Within HSEsol, Re substituting for Ti in LiNbO3-type ZnTiO3 [R3c] (1 in 8) is found to have a calculated energy of the lowest unoccupied state relative to the highest occupied state of 2.347 eV and a total spin magnetic moment of the cell of 3 Bohr magnetons.
Within GGA-PBEsol, a neutral Ga vacancy in TaNiGa [F-43m] (24-atom cell) is found to have a calculated energy of the lowest unoccupied state relative to the highest occupied state of 0.000 eV.
An antimony-for-tellurium substitution (SbTe) (site 2 of 3) in trigonal ordered ZnS<sub>0.25</sub>Te<sub>0.75</sub> [No. 156] (1 out of 12) was studied in HSE, where its calculated energy of the lowest unoccupied state relative to the highest occupied state equals 0.000 eV.
Within r²SCAN+D3(BJ)-ATM, chalcopyrite CdGeAs2 [I-42d] is found to have a calculated energy of the lowest unoccupied state relative to the highest occupied state of 0.175 eV.
Within mBEEF, a neutral selenium monovacancy (VSe) (4-fold site) in triclinic Sn<sub>2</sub>Ge<sub>5</sub>Se<sub>3</sub>Te<sub>4</sub> [No. 1] (supercell size: 28 atoms) is found to have a calculated energy of the lowest unoccupied state relative to the highest occupied state of 0.000 eV.
KUO3 [Pm-3m] was studied in HISS, where its calculated energy of the lowest unoccupied state relative to the highest occupied state equals 5.071 eV and its highest spin magnetic moment among all atomic sites equals 0.873 Bohr magnetons. In experiments on it, the ordered moment is 0.2 μB (for U, low-temperature neutron powder diffraction).
Se substituting for Cu in chalcopyrite CuGaTe2 [I-42d] (1 in 16) was studied in HSE, where its calculated energy of the lowest unoccupied state relative to the highest occupied state equals 0.688 eV, its total spin magnetic moment of the cell equals 1 Bohr magnetons and its highest spin magnetic moment among all atomic sites equals 0.280 Bohr magnetons.
Within DFT-LDA, a cadmium-for-zinc substitution (CdZn) (site 4 of 4) in monoclinic HgZn<sub>2</sub>SeTe<sub>2</sub> [No. 6] (12.5% Cd doping) is found to have a calculated energy of the lowest unoccupied state relative to the highest occupied state of 0.000 eV.